| compound | space group | system | method | remark | result | lab value |
|---|---|---|---|---|---|---|
| cubic As1 Na1 Sr1 | F-43m | (110) slab, 7.6 Å film | HISS+SOC | - | calculated direct band gap 1.449 eV | - |
| trigonal Hf1 S1 Se7 Sn3 | P3m1 | Te_Se (site 4 of 7), 1 in 21 | PET-OMat-S+D3(BJ) (machine-learned potential) | - | ΔE_sub 0.56 eV | - |
| Zr4InSiC2 | P-6m2 | neutral Zr-on-In antisite, 32-atom cell | DFT-r2SCAN | - | DOS within ~0.4 eV of EF 0.420 states/eV per atom | - |
| M-YTaO4 | C2/c | - | rMGGAC | - | calculated width of the largest electronic gap close to EF 4.790 eV; calculated gap between the highest occupied and lowest unoccupied levels 4.790 eV | optical gap 5.0 eV (single crystal, absorption edge from Tauc plots of polarized transmittance) |
| triclinic Au1 Cl1 Te2 | P1 | - | rVV10 | - | polycrystalline shear modulus in the Voigt-Reuss-Hill approximation 11.53 GPa; Hill-averaged Young's modulus 31.21 GPa; Poisson's ratio νH in the Hill approximation 0.353 | - |
| Ti2Pd3Te8Se2 | P3m1 | neutral Te vacancy (site 8 of 8), 45-atom cell, from the pure elements | r2SCAN+D3(BJ) | - | ΔEf 1.76 eV | - |
| CsCl-type CoSi | Pm-3m | - | PBEsol+DMFT | - | largest screened d-shell local moment in the paramagnetic phase 0.262 μ_B; maximum short-time (τ = 0) d-shell moment 1.314 μ_B | - |
| trigonal Ga1 Ru3 Ti2 | P-3m1 | (10-10) slab, 7.4 Å film | rev-vdW-DF2 | - | DOS within ~0.2 eV of EF 0.601 states/eV per atom | - |
| tetragonal Ga1 Pd2 Sb1 Ti2 | I-42d | - | LAK | - | calculated width of the largest electronic gap close to EF 0.710 eV; calculated gap between the highest occupied and lowest unoccupied levels 0.710 eV | - |
| NbV4W5 | P4/mmm | (110) surface, 4.4 Å film | DFT-HSE06 | doubtful: it includes the strain energy of another functional's geometry | surface formation energy 3.25 J/m^2 | - |
| rhombohedral Al1 Cr1 In2 O6 | R3 | - | HISS | - | calculated gap between the highest occupied and lowest unoccupied levels 4.917 eV; largest on-site spin moment 2.610 μ_B | - |
| tetragonal Mo2 O6 W1 | P4_2/mnm | (001) slab, 16.2 Å film | DFT-r2SCAN | - | DOS within ~0.2 eV of EF 0.176 states/eV per atom | - |
| SrGaP | Pnma | (110) surface, 7.7 Å film | DFT-r2SCAN | - | surface formation energy 0.83 J/m^2 | - |
| monoclinic Br1 F1 Sn1 | P2_1/m | 2D slab, 3 layers | rVV10 | - | EA 2.58 eV | - |
| rhombohedral Al1 B1 N2 | R3m | (11-20) slab, 8.5 Å film | GW (G0W0@r2SCAN) | - | calculated E_gap 4.48 eV | - |
| tetragonal Al1 W1 | P4/nmm | (100) slab, 13.0 Å film | DFT-HSE06 | doubtful: it includes the strain energy of another functional's geometry | surface formation energy 2.95 J/m^2 | - |
| tetragonal Ag1 Au1 In1 | I4mm | (110) slab, 11.2 Å film | DFT-r2SCAN | - | DOS within ~0.2 eV of EF 0.233 states/eV per atom | - |
| hexagonal La2 Pd1 Sb2 | P6_3mc | neutral V_La (site 1 of 2), 40-atom cell | DFT-PBEsol | doubtful: the cells may differ in a second way, such as a distortion that only some of them made, so their differences needn't come from the stated change | maximum host-atom displacement 0.866 Å | - |
| monoclinic Mg1 Pb4 Se5 | C2/m | - | DFT-PBEsol | without LO-TO splitting | highest-frequency Γ mode without LO–TO splitting 192 cm-1 | - |
| BaCa2P2 | P-3m1 | (10-11) surface, 3.6 Å film | PET-OMAD-S (machine-learned potential) | - | surface formation energy 0.49 J/m^2 | - |
| LaZrAs | P4/nmm | (100) surface, 10.4 Å film | PET-MAD-S 1.6 (machine-learned potential) | - | surface formation energy 1.36 J/m^2 | - |
| tetragonal Cs2 O13 V5 | I4mm | neutral Vac_Cs, 40-atom cell | DFT-r2SCAN | - | average nearest-neighbor outward relaxation at the defect site 0.018 Å; maximum host-atom displacement 0.075 Å | - |
| tetragonal Cl1 Mo1 O5 P1 Rb1 | P4/nmm | (100) slab, 6.5 Å film | SOGGA | - | EA 3.57 eV | - |
| C2BiO3 | C2/m | neutral O vacancy (5-fold site), 36-atom cell, from the pure elements | r2SCAN+D3(BJ) | - | ΔEf 3.88 eV | - |
| La2Ir4GaSi3 | P-4m2 | neutral Ga-on-Si antisite (5-fold site), 30-atom cell, from the pure elements | DFT-PBEsol | - | ΔEf 0.97 eV | - |
| YSi3 | I4/mmm | V substituting for Y (site 2 of 2), 1 in 8 | DFT-HSE06 | - | DOS within ~0.4 eV of EF 0.306 states/eV per atom; spin polarization P close to the Fermi level 6.24 %; largest on-site spin moment 2.674 μ_B | - |
| Ga2Al2NP3 | R3m | (11-20) surface, 3.7 Å film | DFT (LDA) | - | EA 3.69 eV | - |
| monoclinic Al1 Ga1 In2 P4 | Pc | neutral In_Al, 32-atom cell | DFT-HSE06 | - | calculated width of the largest electronic gap close to EF 1.949 eV; calculated gap between the highest occupied and lowest unoccupied levels 1.949 eV | undoped Al0.25Ga0.25In0.5P (alloy, F-43m): band gap 2.25 eV (disordered alloy, at direct-indirect crossover composition) |
| hexagonal Al1 N1 V2 | P6_3/mmc | (11-20) slab, 4.3 Å film | DFT-HSE06 | - | electron work function 3.89 eV | - |
| monoclinic Al1 Fe2 Pd8 | C2/m | - | DFT-PBEsol | - | unit-cell edge length a 13.66 Å; b-axis length 3.903 Å; cell parameter along the c axis 6.006 Å; density 10.64 g cm⁻³; average nearest-neighbor distance 2.625 Å; interaxial angle β in the conventional cell 105.2 deg | - |
| tetragonal Al1 Ru4 Ta1 Ti2 | P4/mmm | Fe_Ru, 1 in 16 | DFT-r2SCAN | - | DOS within ~0.4 eV of EF 0.168 states/eV per atom | - |
| RbTlCdSe2 | C2/m | (010) surface, 6.6 Å film | DFT-PBEsol | - | EA 2.52 eV | - |